According to PET-OMat-S (machine-learned potential), Ta3Al5 (P4/mmm) (remark: without LO-TO splitting) has a highest phonon wavenumber at q = 0 (without LO–TO splitting) of 323 1/cm. According to MACE-MPA-0 (machine-learned potential), TaSiN2 (P3m1) (remark: without LO-TO splitting) has a highest phonon wavenumber at q = 0 (without LO–TO splitting) of 867 1/cm. At the GGA-PBEsol level, HfScCo4Si4 (Cmmm) shows a formation energy per atom of -0.8 eV per atom. At the GW (G₀W₀@PBE) level, antifluorite Rb2S shows a computed E_gap of 3.6 eV. At the rev-vdW-DF2 level, Pd3Lu (Pm-3m) shows a computed E_gap of 0.0 eV. Experiment gives it a band gap of 0 eV (a metal, no gap). According to GGA-PBEsol, InW3 (Fm-3m) has a bulk modulus B0 of 251 GPa. According to GGA-PBEsol, BaCu2Se2 (I4/mmm) has a V/N of 21 Å³ per atom. In the lab, BaCu2Se2 (I4/mmm) shows a volume of 21.52 Å³/atom (diffraction). According to GGA-PBEsol, MoRuCo2 (P4/mmm) has an electrical resistivity at 300 K of 12 μΩ cm.